Computed values

We ran r²SCAN on Sr2MgTe3 in No. 164 and found that its C13 is 26.19 GPa, its C33 is 68.40 GPa, its C44 is 26.21 GPa, its Voigt-Reuss-Hill Poisson ratio ν_VRH is 0.270, its longitudinal sound velocity v_l (polycrystalline) is 3.758 km s⁻¹ and its speed of sound (shear waves, polycrystal) is 2.110 km s⁻¹.

We ran GGA-PBEsol on CsKZn2P2 in No. 164 and found that its C13 is 10.46 GPa, its C33 is 56.56 GPa, its C44 is 17.23 GPa, its Voigt-Reuss-Hill Poisson ratio ν_VRH is 0.218, its longitudinal sound velocity v_l (polycrystalline) is 4.396 km s⁻¹ and its speed of sound (shear waves, polycrystal) is 2.639 km s⁻¹.

We ran rVV10 on COTe in No. 160 and found that its C13 is 2.83 GPa, its C33 is 43.47 GPa, its C44 is 3.54 GPa and its Voigt-Reuss-Hill Poisson ratio ν_VRH is 0.265.

When LaSrO2Br in No. 107 is calculated with r²SCAN, the C13 is 15.52 GPa, the C33 is 49.42 GPa, the C44 is 0.99 GPa and the Voigt-Reuss-Hill Poisson ratio ν_VRH is 0.356.

When InTe2 in No. 164 is calculated with HSE, the C13 is 36.88 GPa, the C33 is 69.36 GPa, the C44 is 7.15 GPa, the Voigt-Reuss-Hill Poisson ratio ν_VRH is 0.380, the longitudinal sound velocity v_l (polycrystalline) is 3.145 km s⁻¹ and the speed of sound (shear waves, polycrystal) is 1.386 km s⁻¹.

When CdSnTe2 in No. 123 is calculated with GGA-PBEsol, the C13 is 21.86 GPa, the C33 is 112.3 GPa, the C44 is 14.58 GPa, the Voigt-Reuss-Hill Poisson ratio ν_VRH is 0.302, the longitudinal sound velocity v_l (polycrystalline) is 3.445 km s⁻¹ and the speed of sound (shear waves, polycrystal) is 1.834 km s⁻¹.

When Y2MnNi4As3 in No. 115 is calculated with GGA-PBEsol, the C13 is 113.4 GPa, the C33 is 183.0 GPa, the C44 is 66.59 GPa, the largest single-site spin moment (m_max) is 3.133 Bohr magnetons, the Voigt-Reuss-Hill Poisson ratio ν_VRH is 0.319 and the longitudinal sound velocity v_l (polycrystalline) is 5.302 km s⁻¹.

Experimentally, SnTe (Fm-3m) has a Poisson's ratio of 0.267 (isotropic average of measured elastic constants), a longitudinal speed of sound of 3005 m/s and a transverse speed of sound of 1750 m/s, or 1.75 km/s (ultrasonic pulse echo). We ran GGA-PBEsol on SnTe in P63/mmc and found that its C13 is 40.70 GPa, its C33 is 86.82 GPa, its C44 is 37.29 GPa, its Voigt-Reuss-Hill Poisson ratio ν_VRH is 0.301, its longitudinal sound velocity v_l (polycrystalline) is 3.344 km s⁻¹ and its speed of sound (shear waves, polycrystal) is 1.784 km s⁻¹.